First-principles data

With SevenNet-l3i5 (machine-learned potential), we obtain for nickel arsenide in P6₃/mmc (started as wurtzite) (remark: doubtful) an energy difference ΔE with respect to the Cmc21 phase of 230.5 meV/atom.

Calculations on ordered Si₃.₅Ge₀.₅C₃ in R3m with rev-vdW-DF2 yield an E_form of -0.10 eV per atom.

With DFT (LDA), we obtain for Ti2IrCu in P21/m a mean atomic volume of 14.0 Å^3/atom.

Calculations on AlW₂Hf₂C₃ in P3̄m1 (+1.5% biaxial strain in the (0001) plane) with SevenNet-l3i5 (machine-learned potential) yield an energy relative to the unstrained structure of 4.758 meV/atom and a mean in-plane normal stress in the tension-positive convention of 3.799 GPa.

With DFT-PBE, we obtain for ordered Ga₀.₂₅Sc₀.₇₅N in Cmmm an isotropic shear modulus μ (Hill approximation) of 125.0 GPa, an aggregate Young's modulus Y (VRH) of 309.0 GPa, a νH of 0.236, a speed of sound (longitudinal, polycrystalline) of 8.619 km/s and a S-wave velocity of the polycrystalline material of 5.067 km/s.

With DFT-PBE, we obtain for a 2D sheet of NbSSe a density of electronic states g(E) within roughly 0.2 eV on either side of the Fermi level of 0.931 states/eV per atom and an average in-plane Young's modulus of the sheet of 85.09 N/m.

Calculations on Al₅CuW₂ in P4/mmm with SCAN (remark: doubtful) yield a density of electronic states g(E) within roughly 0.2 eV on either side of the Fermi level of 0.096 states/eV per atom.

With DFT-PBE, we obtain for Ho2Mn2In in C2/c an E_form of 0.00 eV per atom.

With CHGNet 0.3.0+D3(BJ) (machine-learned potential), we obtain for ordered Cd₀.₅Hg₀.₅S in P4̄m2 (+6.75% shear strain between [110] and [001]) a lowest ω_opt(Γ) (< 0 if imaginary) of 22.80 cm⁻¹.

Calculations on ordered In₀.₆Ga₀.₄P₀.₈As₀.₂ in Imm2 with PET-OMat-S (machine-learned potential) yield an E_form of -0.28 eV per atom.

With DFT (LDA), we obtain for AuNaTe in P6₃/mmc (+1% uniaxial strain along [0001]) a calculated band gap Eg of 0.00 eV.

With EAM (force field), we obtain for 2H-silver (-1.5% biaxial strain in the (11-20) plane) an energy relative to the unstrained structure of 3.554 meV/atom and a mean in-plane normal stress in the tension-positive convention of -2.153 GPa.

With PET-OMAD-S (machine-learned potential), we obtain for Nb2CSi in R-3m a stiffness matrix element C11 of 240.9 GPa, a stiffness matrix element C12 of 127.5 GPa, a stiffness matrix element C13 of 156.6 GPa, a stiffness matrix element C33 of 281.2 GPa and a stiffness matrix element C44 of -8.44 GPa.

Calculations on wurtzite indium arsenide (+2.4% biaxial strain in the (11-20) plane, other dimensions held) with SevenNet-l3i5 (machine-learned potential) yield an energy relative to the unstrained structure of 11.58 meV/atom and a mean in-plane normal stress in the tension-positive convention of 2.483 GPa.

With rev-vdW-DF2, we obtain for In₂Ge₂O₅ in P3̄m1 a direction-averaged hole mass mh (harmonic mean) of 1.238 m_e.

With DFT-PBE, we obtain for Re₂AuNaO₈ in I4̄ (at 6 GPa) (remark: doubtful) a direction-averaged hole mass mh (harmonic mean) of 3.677 m_e.

Calculations on Cs4CrPtF12 in R-3m with DFT-PBE yield a largest local spin magnetic moment μ_spin of 1.611 μB.

With r²SCAN+rVV10, we obtain for SnGeS4 in P-3m1 (on the lattice of SnGeSe4) a calculated direct gap Eg,dir of 0.683 eV.

With LAK, we obtain for PdCoPt in I4mm a density of electronic states g(E) within roughly 0.2 eV on either side of the Fermi level of 0.590 states/eV per atom, an average vF of 5.503 10⁵ m/s, a spin polarization ratio near the Fermi energy of -52.42 % and a largest local spin magnetic moment μ_spin of 2.275 μB.

Calculations on AlRuLa₂O₆ in P4/mmm with PET-OMat-S (machine-learned potential) (remark: without LO-TO splitting) yield a top zone-centre optical mode of 767 cm⁻¹.

Calculations on ordered Ge₀.₃₇₅Si₀.₆₂₅ in C2/c with DFT-PBE (remark: doubtful) yield an average electron effective mass of 0.26 m_e.

With PBE+D3(BJ), we obtain for WNbS₄ in Cm (+2.4% biaxial strain in the (100) plane) a density of electronic states g(E) within roughly 0.2 eV on either side of the Fermi level of 0.431 states/eV per atom, an energy relative to the unstrained structure of 15.69 meV/atom and a mean in-plane normal stress in the tension-positive convention of 5.908 GPa.

With DFT-PBE, we obtain for Nb₂Ti₇ in P6̄m2 (-0.8% uniaxial strain along [0001]) a mean atomic volume of 17.3 Å^3/atom.

With DFT (LDA), we obtain for Ga₂Ni₂N in P4/mmm (remark: doubtful: it includes the strain energy of another functional's geometry) an E_form of 0.21 eV per atom.

With DFT-PBEsol, we obtain for ZrPCl in P-4m2 a calculated direct gap Eg,dir of 0.671 eV.

Calculations on half-Heusler HfPtGe in F-43m with GW (G0W0 from PBE) yield a calculated band gap Eg of 1.42 eV.

With DFT (LDA), we obtain for NaOH in P21/m a mean atomic volume of 9.3 Å^3/atom. Experimentally, it has a volume of 10.98 Å³/atom (diffraction).

With DFT-PBE, we obtain for B1 indium nitride a mean atomic volume of 13.0 Å^3/atom. Experimentally, InN (P63mc) has a volume of 15.39 Å³/atom (diffraction).

Calculations on Mn2Ni4AuSi in R-3m with SevenNet-l3i5 (machine-learned potential) yield an E_form of -0.24 eV per atom.

Calculations on a 2D sheet of InSb₃Se₃Te₃ with rVV10 (remark: doubtful) yield an E_vac − E_CBM of 4.93 eV.

With DFT-r2SCAN, we obtain for a 2D sheet of SnTiSSe₃ (+1% uniaxial strain along a shortest lattice vector) (remark: doubtful) an E_vac − EF of 6.09 eV.

Calculations on BaHfInSi2 in Cmmm with PET-OMat-S (machine-learned potential) yield a mean atomic volume of 24.6 Å^3/atom.